Calculated properties

vacancy-ordered double perovskite Rb2TiCl6 by PET-OMat-S+D3(BJ) (machine-learned potential) -> cell volume per atom 27.3 Å^3/atom [lab value: volume = 27.13 Å³/atom (diffraction)]
Co2 La1 Y1(010) surface (Amm2), 10.0 Å thick layer by OFR2 -> mean density of states in a window of roughly ±0.2 eV centred on E_F 1.023 states/eV per atom
CdHgZn2Se4 (Pm) by DFT (r2SCAN) -> aggregate shear-wave velocity V_S 1.796 km/s, elastic Debye temperature θ_D 203.2 K
F2 Na1 O2 V1 (P2_1) by hybrid DFT (HSE06) -> calculated largest energy gap near the Fermi level 4.071 eV, calculated highest occupied to lowest unoccupied eigenvalue gap 4.071 eV